Relaxed structures from a DFT study of interstitial Ru in BaTiO3 (R3m)

They can include metastable forms and reference structures, such as a clean host or a free molecule. Learned potentials proposed many of the starting structures, and made any amorphous part.

A periodic cell (Ba26O78RuTi26), relaxed in r2SCAN:
131
Lattice="-2.8399 11.4772 -4.6628 -8.5196 -1.6396 -9.3255 -5.6797 6.5584 9.3255" pbc="T T T"
O -9.954 9.024 -11.554
O -9.89 4.113 -11.549
Ti -11.34 9.833 -10.58
Ba -8.515 8.183 -9.298
O -8.519 3.282 -9.228
O -9.999 5.779 -9.185
O -11.383 8.194 -9.246
O -12.808 10.683 -9.235
O -9.917 10.673 -9.238
O -7.123 10.668 -9.229
Ti -11.41 6.595 -8.261
Ti -8.515 11.488 -8.253
Ti -8.458 1.617 -8.211
Ru -7.019 4.06 -7.976
Ba -5.676 9.836 -6.99
Ba -11.364 9.857 -7.01
O -8.522 -0.038 -6.92
O -7.116 2.333 -6.851
O -9.999 2.497 -6.867
O -11.494 4.877 -6.866
O -7.163 7.411 -6.871
O -9.975 7.518 -6.876
O -8.503 9.863 -6.897
O -12.758 12.316 -6.899
O -9.959 12.318 -6.902
O -5.575 5 -6.844
Ba -8.946 5.168 -6.648
Ti -11.421 3.233 -5.879
Ti -5.674 3.273 -5.913
Ti -8.514 8.284 -5.895
Ti -11.348 13.108 -5.9
Ba -14.203 11.472 -4.656
Ba -8.493 11.505 -4.666
Ba -17.033 16.385 -4.658
O -5.672 1.617 -4.572
Ba -8.534 1.653 -4.645
O -7.144 4.119 -4.555
O -4.225 4.11 -4.562
Ba -11.401 6.57 -4.621
Ba -5.702 6.564 -4.64
O -12.75 9.039 -4.593
O -4.277 9.02 -4.564
O -9.946 9.065 -4.584
O -7.078 9.054 -4.565
O -11.363 11.46 -4.59
O -5.657 11.453 -4.573
O -15.587 13.938 -4.552
O -12.795 13.939 -4.553
O -9.903 13.936 -4.556
O -9.956 4.103 -4.474
O -8.545 6.556 -4.467
Ti -2.839 4.911 -3.577
Ti -11.346 9.846 -3.63
Ti -5.656 9.851 -3.578
Ti -14.186 14.731 -3.561
Ti -8.514 4.9 -3.497
Ba -11.368 3.248 -2.312
Ba -5.662 3.277 -2.328
O -11.337 8.079 -2.329
Ba -14.175 8.192 -2.315
Ba -8.471 8.177 -2.339
Ba -2.824 8.183 -2.326
O -9.825 10.708 -2.331
Ba -11.336 13.102 -2.31
Ba -5.641 13.127 -2.343
O -4.214 0.852 -2.242
O -8.503 3.251 -2.21
O -2.818 3.265 -2.235
O -12.749 5.707 -2.229
O -9.947 5.696 -2.191
O -7.067 5.735 -2.207
O -4.266 5.747 -2.228
O -5.676 8.162 -2.237
O -12.767 10.657 -2.243
O -7.065 10.69 -2.247
O -4.222 10.663 -2.247
O -14.183 13.086 -2.223
O -8.477 13.105 -2.238
O -12.755 15.577 -2.227
Ti -8.442 11.512 -1.271
Ti -2.817 1.655 -1.246
Ti -11.353 6.475 -1.247
Ti -5.66 6.554 -1.234
Ti -14.161 11.455 -1.241
Ba -10.966 9.613 -0.309
Ba -8.498 4.896 0.037
Ba -2.813 4.927 0.025
Ba -5.672 9.841 -0.006
Ba -8.537 14.744 0.021
O -4.262 2.477 0.095
O -1.37 2.484 0.092
O -11.36 4.879 0.101
O -5.655 4.886 0.105
O -9.831 7.317 0.1
O -12.772 7.384 0.076
O -7.069 7.358 0.117
O -4.252 7.404 0.082
O -8.409 9.773 0.09
O -12.781 12.303 0.098
O -9.948 12.295 0.076
O -7.074 12.309 0.084
O -11.364 14.717 0.097
O -5.703 14.725 0.103
Ti -5.659 3.28 1.085
Ti -8.447 8.149 1.122
Ti -11.317 13.072 1.124
Ti -5.677 13.108 1.09
Ba -11.32 6.545 2.331
Ba -8.502 11.45 2.326
O -7.123 4.097 2.438
O -4.267 4.076 2.441
O -8.499 6.519 2.446
Ba -5.682 6.542 2.359
O -9.949 9.025 2.414
O -7.069 9.013 2.443
O -4.299 9.043 2.42
O -5.686 11.453 2.421
O -7.128 13.937 2.432
O -9.916 13.962 2.417
O -8.524 16.362 2.445
Ti -8.518 4.88 3.442
Ti -5.676 9.839 3.422
Ti -8.522 14.741 3.426
Ba -8.515 8.193 4.67
O -7.086 5.74 4.775
O -4.311 5.72 4.783
O -5.672 8.168 4.772
O -7.11 10.671 4.761
O -8.519 13.09 4.76
Ti -5.694 6.541 5.763
O -7.106 7.392 7.093

A periodic cell (Ba26O78RuTi26, charge +1, atomic moments summing to 1 μB), relaxed in r2SCAN:
131
Lattice="-2.8399 11.4772 -4.6628 -8.5196 -1.6396 -9.3255 -5.6797 6.5584 9.3255" pbc="T T T"
Ba -11.359 9.811 -13.954
O -10.006 9.026 -11.527
Ti -11.354 9.902 -10.546
Ba -8.537 8.194 -9.293
O -8.511 3.254 -9.223
O -9.99 5.751 -9.222
O -7.118 10.65 -9.222
O -12.791 10.69 -9.238
O -9.918 10.679 -9.223
O -14.206 13.088 -9.24
O -11.39 8.177 -9.147
Ti -8.52 1.628 -8.243
Ti -11.355 6.528 -8.163
Ti -8.493 11.478 -8.236
Ba -8.51 4.902 -6.979
Ba -11.303 9.8 -7.006
Ba -5.669 9.813 -6.983
O -12.678 12.317 -6.963
O -8.512 0.002 -6.894
O -9.964 2.466 -6.894
O -7.061 2.474 -6.893
O -11.35 4.879 -6.874
O -5.662 4.887 -6.886
O -12.789 7.333 -6.853
O -9.909 7.364 -6.871
O -7.108 7.37 -6.883
O -8.514 9.788 -6.891
O -9.913 12.315 -6.901
Ti -11.352 3.255 -5.9
Ti -5.67 3.273 -5.909
Ti -8.494 8.177 -5.897
Ti -11.279 13.132 -5.926
Ba -13.84 11.26 -4.957
Ba -8.502 1.651 -4.657
Ba -8.512 11.467 -4.661
O -5.66 1.603 -4.564
O -9.905 4.09 -4.551
O -7.104 4.101 -4.559
O -4.208 4.113 -4.554
Ba -11.341 6.52 -4.629
O -8.5 6.513 -4.551
Ba -5.656 6.547 -4.627
O -12.689 8.967 -4.559
O -7.092 9.027 -4.572
O -11.28 11.408 -4.569
O -5.701 11.465 -4.575
O -15.617 13.936 -4.551
O -12.806 13.922 -4.564
O -9.92 13.938 -4.571
O -9.919 8.99 -4.543
O -4.314 9.041 -4.516
Ti -8.502 4.903 -3.577
Ti -5.733 9.844 -3.583
Ti -2.795 4.848 -3.539
Ti -11.282 9.772 -3.549
Ti -14.145 14.735 -3.53
Ru -15.532 12.249 -3.31
O -2.847 3.24 -2.251
Ba -11.338 3.254 -2.307
Ba -5.647 3.274 -2.33
Ba -14.168 8.17 -2.322
Ba -8.516 8.169 -2.297
Ba -11.343 13.083 -2.327
Ba -5.688 13.115 -2.339
O -4.225 0.816 -2.238
O -8.486 3.251 -2.227
O -1.428 5.612 -2.169
O -12.754 5.732 -2.22
O -9.965 5.731 -2.218
O -7.099 5.721 -2.218
O -4.312 5.781 -2.196
O -11.346 8.158 -2.22
O -5.785 8.181 -2.201
O -9.921 10.644 -2.219
O -12.816 10.668 -2.233
O -7.148 10.674 -2.237
O -4.29 10.752 -2.194
O -8.531 13.087 -2.238
O -14.096 13.181 -2.159
O -12.764 15.594 -2.242
Ba -3.249 8.417 -2.012
Ti -2.824 1.607 -1.24
Ti -11.356 6.517 -1.224
Ti -5.737 6.496 -1.202
Ti -14.168 11.445 -1.204
Ti -8.523 11.463 -1.237
Ba -8.53 4.899 0.026
Ba -2.856 4.914 0.026
Ba -11.352 9.815 0.018
Ba -8.525 14.741 0.009
O -4.296 2.477 0.099
O -1.398 2.467 0.095
O -11.364 4.874 0.108
O -5.704 4.889 0.099
O -12.808 7.382 0.104
O -9.925 7.374 0.116
O -7.148 7.358 0.123
O -8.517 9.801 0.113
Ba -5.729 9.841 0.054
O -12.755 12.282 0.115
O -9.959 12.297 0.107
O -7.077 12.306 0.083
O -11.364 14.711 0.104
O -4.273 7.384 0.176
Ti -5.672 13.113 1.038
Ti -5.678 3.252 1.101
Ti -8.537 8.172 1.104
Ti -11.358 13.095 1.091
Ba -11.359 6.549 2.343
O -7.133 4.092 2.438
O -4.244 4.105 2.431
O -8.524 6.516 2.45
Ba -5.691 6.517 2.353
O -9.948 9.019 2.438
O -7.069 8.991 2.444
O -5.648 11.369 2.366
Ba -8.502 11.46 2.355
O -9.894 13.937 2.446
O -7.091 13.927 2.439
O -8.507 16.355 2.447
Ti -8.521 4.897 3.431
Ti -5.667 9.741 3.425
Ti -8.496 14.732 3.415
Ba -8.514 8.17 4.675
O -7.07 5.731 4.779
O -4.281 5.734 4.779
O -5.681 8.155 4.768
O -7.094 10.666 4.759
O -8.514 13.104 4.779
Ti -5.667 6.524 5.766
O -7.118 7.377 7.105

A periodic cell (Ba26O78RuTi26, charge +3, atomic moments summing to 2.8 μB), relaxed in r2SCAN with forces of up to 0.17 eV/Å left:
131
Lattice="-2.8399 11.4772 -4.6628 -8.5196 -1.6396 -9.3255 -5.6797 6.5584 9.3255" pbc="T T T"
O -9.938 4.148 -11.533
O -10.059 8.939 -11.548
Ti -11.486 9.763 -10.524
Ba -8.568 8.182 -9.314
O -8.565 3.27 -9.214
O -9.981 5.77 -9.218
O -11.397 8.177 -9.211
O -12.818 10.628 -9.209
O -9.9 10.678 -9.188
O -14.197 13.059 -9.222
Ti -8.63 1.666 -8.227
Ti -11.398 6.536 -8.235
Ti -8.671 11.384 -8.002
Ba -8.58 4.928 -6.991
Ba -11.392 9.809 -6.96
Ba -5.668 9.854 -6.96
O -8.635 -0.071 -6.871
O -9.962 2.473 -6.889
O -7.077 2.475 -6.876
O -11.378 4.888 -6.883
O -5.694 4.899 -6.897
O -12.787 7.39 -6.9
O -9.905 7.408 -6.879
O -7.13 7.405 -6.883
O -8.513 9.847 -6.912
O -12.732 12.299 -6.885
O -9.927 12.291 -6.908
Ti -11.393 3.26 -5.904
Ti -8.519 8.13 -5.859
Ti -11.417 13.13 -5.857
Ti -5.841 3.378 -5.827
Ba -8.557 1.602 -4.652
Ba -11.361 6.553 -4.668
Ba -2.9 11.425 -4.671
O -4.255 -0.759 -4.577
O -5.635 1.622 -4.58
O -9.885 4.108 -4.55
O -7.089 4.085 -4.579
O -8.507 6.528 -4.575
Ba -5.689 6.579 -4.633
O -12.74 9.029 -4.562
O -9.953 9.024 -4.559
O -7.101 9.028 -4.558
O -4.312 9.038 -4.555
Ba -14.196 11.439 -4.648
O -11.346 11.438 -4.563
Ba -8.533 11.467 -4.597
O -15.6 13.885 -4.568
O -12.784 13.889 -4.574
O -9.931 13.939 -4.551
O -4.216 4.13 -4.539
O -5.71 11.453 -4.513
Ti -11.349 9.828 -3.578
Ti -5.708 9.817 -3.559
Ti -14.233 14.641 -3.587
Ti -8.58 4.926 -3.521
Ti -2.869 4.991 -3.543
Ba -11.357 3.234 -2.321
Ba -5.666 3.276 -2.3
O -9.93 5.729 -2.265
Ba -14.157 8.224 -2.27
Ba -8.53 8.197 -2.323
Ba -2.871 8.19 -2.308
Ba -11.371 13.053 -2.316
Ba -5.721 13.103 -2.287
O -4.233 0.839 -2.195
O -8.511 3.235 -2.226
O -12.724 5.708 -2.236
O -7.087 5.732 -2.229
O -4.297 5.76 -2.222
O -11.352 8.137 -2.243
O -5.717 8.154 -2.218
O -9.944 10.648 -2.204
O -4.311 10.627 -2.2
O -12.82 10.658 -2.206
O -7.166 10.653 -2.203
O -14.192 13.095 -2.24
O -8.557 13.076 -2.2
O -12.754 15.582 -2.218
O -2.844 3.282 -2.122
Ti -11.368 6.541 -1.287
Ti -5.705 6.539 -1.241
Ti -14.225 11.469 -1.234
Ti -8.544 11.465 -1.233
Ti -2.876 1.628 -1.138
O -11.362 4.77 0.025
Ba -8.548 4.896 0.028
Ba -2.88 4.933 0.021
O -12.896 7.408 0.019
Ba -11.396 9.803 0.025
Ba -5.724 9.809 0.029
Ba -8.513 14.72 0.028
O -4.308 2.458 0.141
O -5.702 4.882 0.112
O -9.946 7.357 0.113
O -7.152 7.363 0.122
O -4.263 7.388 0.115
O -8.561 9.793 0.136
O -12.764 12.325 0.124
O -9.995 12.307 0.13
O -7.098 12.285 0.122
O -11.374 14.766 0.09
O -1.46 2.488 0.156
Ti -8.531 8.183 1.044
Ti -5.702 3.27 1.09
Ti -11.373 13.069 1.119
Ti -5.712 13.084 1.096
Ba -11.824 6.275 1.994
O -7.138 4.115 2.44
O -4.25 4.108 2.448
Ba -5.706 6.558 2.374
Ba -8.524 11.438 2.382
O -5.668 11.449 2.432
O -9.93 13.945 2.431
O -7.132 13.915 2.434
O -8.499 16.356 2.436
O -8.58 6.58 2.502
O -9.954 8.958 2.493
O -7.057 9.033 2.486
Ti -5.63 9.843 3.407
Ti -8.529 14.712 3.419
Ti -8.516 4.735 3.488
Ru -9.974 7.368 3.61
O -4.239 5.699 4.772
O -7.036 5.763 4.796
O -5.544 8.147 4.799
O -7.086 10.787 4.808
O -8.552 13.128 4.769
Ba -8.03 8.464 5.097
Ti -5.604 6.477 5.777
O -7.103 7.391 7.222

A periodic cell (Ba26O78RuTi26, charge +6, atomic moments summing to 1.9 μB), relaxed in r2SCAN:
131
Lattice="-2.8399 11.4772 -4.6628 -8.5196 -1.6396 -9.3255 -5.6797 6.5584 9.3255" pbc="T T T"
O -9.882 9.062 -11.582
O -9.907 4.119 -11.538
Ti -11.17 9.943 -10.583
O -11.307 8.178 -9.253
Ba -8.516 8.178 -9.313
O -9.943 10.667 -9.258
O -8.475 3.27 -9.218
O -9.937 5.75 -9.241
O -12.792 10.725 -9.242
O -7.171 10.66 -9.202
O -14.194 13.115 -9.232
Ti -11.316 6.516 -8.314
Ti -8.492 1.657 -8.216
Ti -8.535 11.474 -8.187
Ba -8.534 4.939 -6.984
Ba -11.41 9.811 -6.992
Ba -5.705 9.82 -7.015
O -8.451 0.036 -6.904
O -9.952 2.503 -6.895
O -7.087 2.501 -6.863
O -11.386 4.928 -6.912
O -5.707 4.9 -6.881
O -10.012 7.394 -6.876
O -7.178 7.394 -6.912
O -8.593 9.809 -6.903
O -12.814 12.231 -6.889
O -10.007 12.271 -6.894
Ti -11.348 3.303 -5.932
Ti -8.567 8.194 -5.919
Ti -11.38 13.096 -5.895
Ti -5.794 3.323 -5.822
Ba -5.707 6.578 -4.655
Ba -8.513 11.492 -4.653
Ba -8.525 1.663 -4.632
O -9.897 4.138 -4.558
Ba -11.344 6.537 -4.626
O -12.766 9.014 -4.628
O -7.084 9.038 -4.629
O -4.273 9.03 -4.648
Ba -14.205 11.504 -4.635
O -5.692 11.468 -4.62
O -12.774 13.938 -4.579
O -15.569 13.966 -4.59
O -9.908 13.954 -4.579
O -5.718 1.613 -4.535
O -7.089 4.125 -4.549
O -4.208 4.112 -4.55
O -8.519 6.545 -4.537
O -9.958 9.023 -4.531
O -11.349 11.425 -4.538
Ti -5.679 9.832 -3.741
Ti -14.174 14.759 -3.593
Ti -2.897 4.934 -3.507
Ti -8.57 4.955 -3.541
Ti -11.214 9.892 -3.422
Ba -2.767 8.211 -2.394
O -4.085 10.765 -2.436
Ba -5.633 13.183 -2.388
Ba -11.357 3.272 -2.317
Ba -5.702 3.285 -2.293
O -4.252 5.739 -2.257
Ba -8.452 8.219 -2.276
O -5.647 8.163 -2.309
O -7.149 10.696 -2.289
O -14.174 13.078 -2.26
Ba -11.346 13.109 -2.322
O -4.286 0.826 -2.211
O -8.534 3.218 -2.232
O -2.848 3.259 -2.22
O -12.733 5.753 -2.215
O -9.933 5.751 -2.247
Ba -14.204 8.192 -2.18
O -11.35 8.17 -2.242
O -12.785 10.643 -2.247
O -9.923 10.619 -2.191
O -8.527 13.102 -2.247
O -12.749 15.566 -2.225
O -7.057 5.814 -2.127
Ti -5.57 6.569 -1.251
Ti -14.187 11.464 -1.261
Ti -2.844 1.63 -1.221
Ti -11.383 6.541 -1.24
Ti -8.407 11.615 -1.22
Ba -5.274 10.074 -0.631
Ba -14.179 4.929 -0.013
Ba -8.495 4.886 0.016
Ba -2.817 4.906 0.015
O -4.185 7.401 -0.002
Ba -11.362 9.866 0.045
O -7.067 12.346 -0.013
Ba -8.52 14.757 0.015
O -4.276 2.49 0.103
O -1.363 2.491 0.11
O -11.308 4.91 0.088
O -5.668 4.93 0.117
O -12.749 7.412 0.108
O -9.868 7.415 0.055
O -12.734 12.317 0.09
O -9.946 12.29 0.11
O -11.36 14.743 0.083
O -6.898 7.697 0.457
O -8.147 9.846 0.471
Ti -5.672 13.202 1.04
Ti -5.672 3.292 1.056
Ti -11.369 13.086 1.085
Ti -8.795 8.037 1.352
Ru -6.481 9.377 1.431
O -4.733 8.944 2.245
O -5.989 11.105 2.245
O -7.144 4.099 2.443
O -4.216 4.104 2.445
Ba -5.656 6.404 2.444
Ba -11.386 6.54 2.382
O -8.585 6.506 2.407
O -10.014 8.987 2.41
Ba -8.644 11.574 2.449
O -7.125 13.916 2.408
O -9.921 13.972 2.423
O -8.509 16.389 2.397
O -7.368 8.858 2.895
Ti -8.521 14.74 3.414
Ti -8.536 4.799 3.465
Ti -5.662 9.835 3.944
O -7.073 5.769 4.77
O -4.285 5.767 4.785
O -5.632 8.217 4.841
O -7.059 10.693 4.838
O -8.511 13.095 4.771
Ba -8.641 8.126 4.873
Ti -5.688 6.452 5.822
O -7.137 7.395 7.105

A periodic cell (Ba26O78RuTi26, charge +5, atomic moments summing to 2.8 μB), relaxed in r2SCAN with forces of up to 0.10 eV/Å left:
131
Lattice="-2.8399 11.4772 -4.6628 -8.5196 -1.6396 -9.3255 -5.6797 6.5584 9.3255" pbc="T T T"
O -9.885 9.062 -11.581
O -9.912 4.113 -11.545
Ti -11.167 9.943 -10.588
O -11.308 8.178 -9.252
Ba -8.509 8.178 -9.322
O -9.935 10.667 -9.264
O -8.482 3.269 -9.214
O -9.939 5.752 -9.24
O -12.79 10.722 -9.245
O -7.156 10.658 -9.217
O -14.192 13.116 -9.234
Ti -11.308 6.516 -8.315
Ti -8.479 1.656 -8.231
Ti -8.525 11.476 -8.201
Ba -8.528 4.938 -6.989
Ba -11.389 9.819 -6.995
Ba -5.7 9.816 -7.027
O -8.455 0.035 -6.901
O -9.956 2.503 -6.893
O -7.085 2.497 -6.869
O -11.388 4.927 -6.914
O -5.697 4.894 -6.894
O -10.006 7.392 -6.884
O -7.162 7.386 -6.926
O -8.575 9.802 -6.918
O -12.81 12.225 -6.896
O -9.995 12.27 -6.908
Ti -11.338 3.304 -5.935
Ti -8.555 8.201 -5.936
Ti -11.362 13.096 -5.912
Ti -5.792 3.32 -5.828
Ba -5.703 6.574 -4.668
O -4.266 9.029 -4.654
Ba -8.513 11.486 -4.673
Ba -8.517 1.666 -4.634
O -9.894 4.133 -4.568
O -7.077 4.119 -4.559
O -4.197 4.11 -4.559
Ba -11.326 6.541 -4.629
O -12.755 9.013 -4.638
O -7.075 9.035 -4.641
Ba -14.187 11.511 -4.634
O -5.687 11.466 -4.629
O -12.774 13.938 -4.582
O -9.9 13.95 -4.588
O -15.572 13.961 -4.599
O -5.703 1.608 -4.549
O -8.503 6.531 -4.546
O -9.942 9.017 -4.54
O -11.339 11.423 -4.54
Ti -5.672 9.833 -3.747
Ti -8.558 4.957 -3.553
Ti -14.163 14.759 -3.607
Ti -2.886 4.939 -3.515
Ti -11.197 9.892 -3.457
Ba -2.756 8.213 -2.397
O -4.087 10.761 -2.446
Ba -5.628 13.184 -2.391
Ba -11.34 3.275 -2.317
Ba -5.701 3.279 -2.308
O -9.928 5.743 -2.254
O -4.248 5.734 -2.263
Ba -8.456 8.212 -2.302
O -5.643 8.159 -2.316
O -7.143 10.693 -2.3
O -14.179 13.077 -2.259
Ba -11.349 13.101 -2.338
O -8.523 13.1 -2.258
O -4.275 0.825 -2.218
O -8.525 3.211 -2.239
O -2.843 3.257 -2.227
O -12.732 5.746 -2.223
Ba -14.186 8.196 -2.182
O -11.349 8.16 -2.243
O -12.791 10.643 -2.246
O -9.912 10.616 -2.196
O -12.744 15.563 -2.231
O -7.054 5.808 -2.135
Ti -11.361 6.547 -1.264
Ti -5.564 6.568 -1.258
Ti -14.171 11.461 -1.277
Ti -2.835 1.635 -1.226
Ti -8.41 11.612 -1.231
Ba -5.271 10.073 -0.638
Ba -14.164 4.933 -0.014
Ba -8.499 4.874 -0.001
Ba -2.806 4.906 0.011
O -9.862 7.41 0.041
O -4.183 7.399 -0.01
Ba -11.365 9.859 0.024
O -7.064 12.345 -0.021
Ba -8.516 14.755 0.008
O -4.272 2.488 0.095
O -1.366 2.485 0.102
O -11.307 4.904 0.091
O -5.664 4.928 0.11
O -12.755 7.41 0.113
O -12.73 12.314 0.082
O -9.941 12.288 0.1
O -11.349 14.741 0.073
O -6.89 7.698 0.452
O -8.143 9.842 0.465
Ti -5.669 3.292 1.05
Ti -5.666 13.202 1.037
Ti -11.37 13.086 1.08
Ti -8.792 8.034 1.341
Ru -6.48 9.376 1.428
O -4.734 8.944 2.247
O -5.986 11.104 2.237
O -7.138 4.096 2.433
O -4.215 4.103 2.44
Ba -5.652 6.403 2.439
Ba -11.384 6.535 2.368
O -8.578 6.502 2.392
O -10.01 8.981 2.394
Ba -8.641 11.574 2.439
O -7.121 13.915 2.404
O -9.912 13.972 2.416
O -8.503 16.388 2.393
O -7.366 8.855 2.892
Ti -8.51 14.746 3.411
Ti -8.534 4.798 3.461
Ti -5.654 9.832 3.938
O -7.066 5.771 4.763
O -4.279 5.768 4.784
O -5.624 8.22 4.838
O -7.048 10.694 4.832
O -8.505 13.093 4.767
Ba -8.636 8.124 4.865
Ti -5.676 6.455 5.824
O -7.13 7.393 7.1

A periodic cell (Ba12O36RuTi12, charge +3, atomic moments summing to 2.8 μB), relaxed in r2SCAN:
61
Lattice="-5.6797 6.5584 -4.6628 2.8399 8.198 4.6628 5.6797 6.5584 -4.6628" pbc="T T T"
Ba 0.008 13.054 -9.256
O 1.337 12.317 -6.882
O -2.847 9.871 -6.836
O -1.481 12.249 -6.824
O 1.358 17.222 -6.793
Ti 0.11 13.188 -5.821
Ru -1.452 10.646 -5.724
Ba 0.006 6.551 -4.652
O -2.845 6.572 -4.586
O 1.34 9.026 -4.553
O -1.464 9.063 -4.606
O -0.098 11.449 -4.591
Ba 2.798 11.422 -4.648
O 1.372 13.893 -4.576
O 4.174 13.909 -4.593
O 2.823 16.264 -4.6
Ba 0 16.391 -4.602
O 2.831 6.533 -4.544
O 4.206 8.976 -4.523
O 1.374 18.857 -4.487
Ti 5.587 9.747 -3.509
Ti 2.868 14.671 -3.547
Ti 0.112 9.731 -3.361
Ba 3.269 17.763 -2.618
O -2.745 3.253 -2.252
Ba 0.018 3.271 -2.262
O -1.466 5.772 -2.278
Ba -2.871 8.231 -2.323
O -0.071 8.205 -2.269
O 1.378 10.629 -2.25
Ba -0.051 13.064 -2.308
Ba 5.616 13.112 -2.274
O 1.305 5.77 -2.188
Ba 2.82 8.126 -2.239
O 5.615 8.172 -2.216
O 4.174 10.64 -2.204
O -1.503 10.669 -2.239
O 2.803 13.057 -2.246
O 4.32 15.48 -2.236
O -1.432 15.594 -2.214
O 1.359 15.573 -2.233
O -2.892 13.107 -2.131
Ti -0.107 6.487 -1.212
Ti -2.843 11.454 -1.204
Ti 2.867 11.467 -1.196
Ti -0.023 16.196 -1.171
Ti 5.768 16.317 -1.161
Ba 0.029 9.795 0.023
O -0.19 4.909 0.09
O 4.165 7.407 0.142
O 1.346 7.503 0.136
O 2.809 9.856 0.126
O -1.334 12.316 0.052
O 1.412 12.328 0.085
O 4.257 12.301 0.094
O 1.301 2.499 0.152
Ba 2.307 5.181 0.407
Ti 2.836 8.261 1.125
Ti 0.087 13.053 1.12
Ti 5.653 13.098 1.067
O 1.413 9.027 2.495

A periodic cell (Ba12O36RuTi12, charge +6, net moment 2 μB), relaxed in HSE06 with forces of up to 0.14 eV/Å left:
61
Lattice="-5.6797 6.5584 -4.6628 2.8399 8.198 4.6628 5.6797 6.5584 -4.6628" pbc="T T T"
Ba 0.006 13.095 -9.288
Ba -0.16 9.931 -6.942
O 1.403 12.223 -6.921
O -1.399 12.298 -6.894
O 0.034 14.672 -6.928
O 1.49 17.128 -6.87
Ti 0.031 13.091 -6.002
Ti 2.915 8.145 -5.344
Ba -2.802 11.473 -4.685
Ba 0.022 16.377 -4.667
O -2.894 6.547 -4.564
O -4.229 9.014 -4.578
O -1.35 9.02 -4.617
O 1.486 9.049 -4.591
O 4.295 9.006 -4.641
O 0.014 11.416 -4.584
Ba 2.868 11.472 -4.633
O 1.491 13.93 -4.627
O -1.389 13.97 -4.556
O 2.89 6.563 -4.476
O 1.373 18.848 -4.541
Ba -0.141 6.479 -4.435
O 4.625 14.364 -4.154
O 3.182 16.323 -4.142
Ti -0.059 9.844 -3.7
Ti 5.889 9.908 -3.482
Ti 2.462 14.622 -3.324
Ru 4.825 15.886 -3.152
O 5.294 17.575 -2.586
Ba -0.045 13.075 -2.358
O 2.776 3.23 -2.278
Ba -2.769 8.183 -2.28
O -1.424 10.659 -2.288
O 1.643 10.761 -2.338
O -2.829 13.061 -2.259
O 2.891 13.102 -2.312
O 1.266 15.491 -2.286
O 1.396 5.701 -2.234
O 0.038 8.112 -2.234
Ba 2.931 8.176 -2.241
O 4.339 10.662 -2.236
Ba 5.828 12.961 -2.238
O -1.387 5.764 -2.073
O 3.954 15.387 -1.765
Ti 0.139 6.528 -1.258
Ti 3.079 11.473 -1.273
Ti -2.702 11.57 -1.271
Ti -0.197 16.42 -1.226
Ba 0.428 10.045 -0.571
O 1.567 7.396 0.041
O -1.433 12.334 -0.041
O 4.3 12.332 0.048
O 2.929 9.842 0.071
O 0.068 4.864 0.18
O 1.329 12.378 0.182
Ti 2.93 8.162 0.983
Ti -0.089 13.191 1.003
Ti 5.694 12.998 1.136
O 0.883 8.946 2.309
Ba 2.775 11.485 2.317
O 4.172 9.051 2.479

A periodic cell (Ba12O36RuTi12, charge +5, net moment 3 μB), relaxed in HSE06 with forces of up to 0.15 eV/Å left:
61
Lattice="-5.6797 6.5584 -4.6628 2.8399 8.198 4.6628 5.6797 6.5584 -4.6628" pbc="T T T"
Ba 0.005 13.105 -9.3
Ba -0.126 9.901 -6.942
O 1.389 12.247 -6.915
O -1.4 12.295 -6.895
O 0.026 14.678 -6.914
O 1.491 17.129 -6.863
Ti 0.029 13.088 -5.99
Ti 2.869 8.194 -5.403
Ba -2.806 11.478 -4.687
Ba 0.035 16.376 -4.655
O -4.232 9.007 -4.569
O -1.357 9.026 -4.612
O 4.275 8.996 -4.646
O 0.013 11.427 -4.586
Ba 2.872 11.469 -4.641
O 1.503 13.937 -4.607
O -2.883 6.525 -4.548
Ba -0.123 6.485 -4.468
O 2.888 6.556 -4.501
O 1.473 9.044 -4.52
O -1.403 13.968 -4.546
O 1.378 18.849 -4.535
O 4.489 14.258 -4.161
O 3.205 16.357 -4.194
Ti -0.062 9.855 -3.693
Ti 5.891 9.894 -3.485
Ti 2.549 14.605 -3.335
Ru 4.865 15.908 -3.228
Ba -0.034 13.097 -2.35
O 5.335 17.626 -2.421
O 2.778 3.224 -2.264
Ba -2.766 8.173 -2.27
Ba 2.93 8.165 -2.259
O -1.426 10.672 -2.29
O 1.635 10.747 -2.347
O 2.85 13.078 -2.275
O 1.292 15.504 -2.291
O 1.384 5.709 -2.229
O 0.018 8.111 -2.233
O 4.334 10.664 -2.235
Ba 5.801 12.993 -2.249
O -2.837 13.064 -2.247
O -1.401 5.749 -2.087
O 3.971 15.421 -1.787
Ti 0.111 6.534 -1.257
Ti 3.076 11.482 -1.262
Ti -2.707 11.567 -1.262
Ti -0.153 16.414 -1.247
Ba 0.434 10.046 -0.597
O 1.544 7.393 0.031
O -1.419 12.324 -0.026
O 2.926 9.829 0.072
O 4.302 12.32 0.055
O 0.069 4.848 0.177
O 1.343 12.361 0.179
Ti 2.904 8.165 0.983
Ti -0.068 13.162 1.023
Ti 5.707 13.038 1.115
O 0.914 8.95 2.25
Ba 2.764 11.482 2.325
O 4.185 9.047 2.475
